Ca4Al6O13 (I-43m): theory against experiment

Lattice constant a. Calculations give 8.874 Å with DFT-PBE, 8.795 Å with DFT (r2SCAN), 8.785 Å with DFT-PBEsol and 8.798 Å with hybrid DFT (HSE06). Measurements give 8.821 Å (powder diffraction) and 8.86 Å (diffraction).

Volume. Calculations give 14.69 Å³/atom with r2SCAN+rVV10, 14.8 Å³/atom with PET-MAD-S 1.6 (machine-learned potential), 14.61 Å³/atom with rigid-ion Morse (force field), 14.79 Å³/atom with DFT (r2SCAN), 15.19 Å³/atom with DFT-PBE, 14.63 Å³/atom with HSE12s, 15.27 Å³/atom with MACE-MPA-0 (machine-learned potential), 14.52 Å³/atom with HSEsol, 14.79 Å³/atom with hybrid DFT (HSE06), 14.35 Å³/atom with DFT (LDA), 15.2 Å³/atom with SevenNet-l3i5 (machine-learned potential), 14.74 Å³/atom with DFT-PBEsol, 14.79 Å³/atom with r2SCAN+U and 14.9 Å³/atom with TM. Experiment gives 15.12 Å³/atom (diffraction).

Density. Calculations give 2.52 g/cm³ with DFT-PBE, 2.64 g/cm³ with HSEsol, 2.59 g/cm³ with hybrid DFT (HSE06), 2.61 g/cm³ with r2SCAN+rVV10, 2.59 g/cm³ with DFT-PBEsol, 2.59 g/cm³ with r2SCAN+U and 2.59 g/cm³ with DFT (r2SCAN). Experiment gives 2.5 g/cm³ (sodalite type, single crystal, directly measured density).